Calculated properties

ScNi₄Au [F4̄3m, no. 216], +3.6% uniaxial strain along [111] by HSE06 (remark: without LO-TO splitting) → top zone-centre optical mode 351 cm^-1
PdCu4Sb [F-43m], at 8 GPa by r²SCAN (remark: without LO-TO splitting) → top zone-centre optical mode 363 cm^-1
NaLiZrSe₃ [C2/m, no. 12], +0.8% biaxial strain in the (001) plane by PBEsol (remark: without LO-TO splitting) → top zone-centre optical mode 274 cm^-1
CoCu₅ [P4/mmm, no. 123], +1.5% uniaxial strain along [001] by PET-OMat-S (machine-learned potential) (remark: without LO-TO splitting) → top zone-centre optical mode 249 cm^-1
Ba₆SrCa₂Zn₃ [Cmm2, no. 35] by PBEsol (remark: without LO-TO splitting) → top zone-centre optical mode 142 cm^-1
Hf₃CN₂ [Immm, no. 71], on the lattice of Hf3BN2 by PET-OMAD-S (machine-learned potential) (remark: without LO-TO splitting) → top zone-centre optical mode 596 cm^-1
ZnAlSiN3 [P21] by PBEsol (remark: without LO-TO splitting) → top zone-centre optical mode 889 cm^-1
Cr₆PdPtN₂ [Fm3̄m, no. 225], +6.75% shear strain between [001] and [110] by PBEsol (remark: doubtful: the cells may be in different spin or electronic states, so their differences needn't come from the stated change; without LO-TO splitting) → top zone-centre optical mode 722 cm^-1
ordered Mg₀.₂₅Hg₀.₇₅S [P3m1, no. 156] by PBEsol (remark: without LO-TO splitting) → top zone-centre optical mode 338 cm^-1
MgAl₂O₄ spinel [Fd3̄m, no. 227], +1% uniaxial strain along [110] by r²SCAN (remark: without LO-TO splitting) → top zone-centre optical mode 766 cm^-1; vs measured: unstrained MgAl2O4 (cubic spinel, Fd-3m): highest zone-centre phonon 782 cm⁻¹ (single crystal, Raman spectroscopy)
Y₆Pd₂LiHg₃ [I4mm, no. 107] by MACE-MPA-0 (machine-learned potential) (remark: without LO-TO splitting) → top zone-centre optical mode 275 cm^-1
SnPtS₂Se₂ [Imm2, no. 44] by r²SCAN (remark: without LO-TO splitting) → top zone-centre optical mode 320 cm^-1
AgSn₃ [P4/mmm, no. 123] by r²SCAN (remark: without LO-TO splitting) → top zone-centre optical mode 97 cm^-1
ZnBiO₂I [I4mm, no. 107] by SOGGA11 (remark: doubtful: it relaxed to a cell whose proportions differ from the given one's by over 8%; without LO-TO splitting) → top zone-centre optical mode 499 cm^-1
Sr₂Y₂NaAgSe₆ [Amm2, no. 38] by PBEsol (remark: without LO-TO splitting) → top zone-centre optical mode 279 cm^-1
ordered Ga₁.₅In₀.₅S₃ [R3, no. 146] by PBEsol (remark: without LO-TO splitting) → top zone-centre optical mode 356 cm^-1